Computed values

| formula | space group | case | theory | remark | result | experiment |
|---|---|---|---|---|---|---|
| SbB3O6 | R3 | - | DFT (r2SCAN) | - | shear modulus 25 GPa; Young's modulus 57 GPa | - |
| CoSe4Zn3 | Pmc2_1 | - | hybrid DFT (HSE06) | - | theoretical least direct gap 2.78 eV; theoretical band gap with spin-orbit coupling 2.77 eV | - |
| AlIr3Si3 | P4_1 | - | DFT (PBEsol) | - | theoretical band gap 0.00 eV | - |
| AsTe2 | C2/m | - | r2SCAN+D4 | - | net magnetic moment 0.00 μB per atom | - |
| NaCl-type SnTe | - | - | r2SCAN+rVV10 | - | volume 31.7 Å³ per atom | volume 31.11 Å³/atom (diffraction) |
| As4O31Pr8SeV4 | P1 | - | DFT (r2SCAN) | - | volume 15.0 Å³ per atom | - |
| C2MgN3Ti4 | Immm | isolated Zn impurity | DFT (r2SCAN) | - | heat of solution of Zn on Mg's site 2.37 eV; heat of solution of Zn on Mg's site at saturation 2.54 eV; change of volume by one atom of Zn on Mg's site 0.5 Å³ | - |
| BaBi2O6 | Pnma | - | hybrid DFT (HSE06) | - | volume 15.4 Å³ per atom | - |
| Lu2O15Ti6 | Cmmm | - | hybrid DFT (HSE06) | - | net magnetic moment 0.00 μB per atom | - |
| Al2La10N5 | P4/mmm | - | DFT (PBEsol) | - | formation energy -0.94 eV per atom | - |
| TlAlAs2 | I-42d | - | DFT (r2SCAN) | - | shear modulus 32 GPa; Young's modulus 82 GPa | - |
| AlBr3Pt4Te4 | P-3m1 | - | r2SCAN+rVV10 | - | formation energy -0.48 eV per atom | - |
| C2Mo3N4PtTa4 | P-6m2 | rich: C | DFT (PBEsol) | - | surface energy of the lowest termination of the easiest face at the C-rich limit 2.00 J/m²; work function of the lowest termination of the easiest face at the C-rich limit 5.39 eV | - |
| BFMg2N2 | P-6m2 | - | r2SCAN+rVV10 | - | volume 12.9 Å³ per atom | - |
| ordered GeSe0.8S0.2 | Cm | - | DFT (r2SCAN) | - | volume 23.4 Å³ per atom | - |
| InO2SSb | Pnma | - | HSE06+D3 | - | formation energy -1.09 eV per atom | - |
| CaGa6La2 | P6/mmm | (30-32) surface | DFT (r2SCAN) | - | surface energy 1.10 J/m² | - |
| B36LuV17 | P6/mmm | - | DFT (r2SCAN) | - | formation energy -0.76 eV per atom | - |
| Zn3WN4 | Pmn21 | - | a fit to the RPA's screening (on r2SCAN's bands) | - | inverse range of the screening 1.40 Å⁻¹ | - |
| CaMgCdTe3 | Cc | - | r2SCAN+rVV10 | - | shear modulus 7 GPa; Young's modulus 20 GPa | - |
| Ge5O32Zr11 | P-4 | - | DFT (r2SCAN) | - | volume 10.9 Å³ per atom | - |
| B12V5 | P6/mmm | - | DFT (r2SCAN) | - | density 4.89 g/cm³; energy above competing phases 44 meV/atom; cohesive energy 6.38 eV/atom; states at Fermi level 0.39 per eV per atom | - |
| Al5Bi6IrO36Te6 | P321 | (11-21) surface | DFT (r2SCAN) | may be polar | surface energy 1.08 J/m² | - |
| Al3O4(OH) | C2 | (112) surface | DFT (r2SCAN) | may be polar | surface energy 1.79 J/m² | - |